First-principles data

formula; space group; case; method; result; lab value
monoclinic BaCrP₂O₈; C2/m; -; r2SCAN+U; "density 3.97 g/cm³; energy above competing phases 7 meV/atom"; -
trigonal Ag₂EuLiP₂; P3̄m1; -; r²SCAN; "density 6.59 g/cm³; energy above competing phases 16 meV/atom; cohesive energy 3.37 eV/atom; states at Fermi level 0.50 per eV per atom"; -
LaPdSb2; P4/nmm; neutral La vacancy, La-rich; r²SCAN; formation energy 4.4 eV; -
In2Ti2O7; Fd-3m; -; r²SCAN; volume 11 Å³/atom; -
tetragonal CaSb₂Se₂F₄; I4/mmm; (107)-oriented surface; r²SCAN; ionization potential 5.1 eV; -
orthorhombic AlCuTi; Amm2; (013)-oriented surface; r²SCAN; surface energy 2.0 J/m2; -
tetragonal BeLiAs; P4/nmm; (001)-oriented surface; r²SCAN; ionization potential 3.3 eV; -
monoclinic BaWO₄ (barium tungsten oxide); P2₁/c; -; HSE06; calculated band gap 5.2 eV; -
rhombohedral AlGeTe; R3̄m; carriers: holes; HSE06 with spin-orbit coupling where it matters, at 300 K; density-of-states mass of the holes in HSE06 0.41 mₑ; -
Zr2CBi2; R-3m; -; r2SCAN+rVV10; bulk modulus 59 GPa; -
trigonal PtBa₂K; P3̄m1; -; r2SCAN+rVV10; formation energy -0.5 eV/atom; -
chalcopyrite silver gallium ditelluride; -; -; DD-r2SCANH with spin-orbit coupling; calculated band gap 1.0 eV; band gap 1.15 eV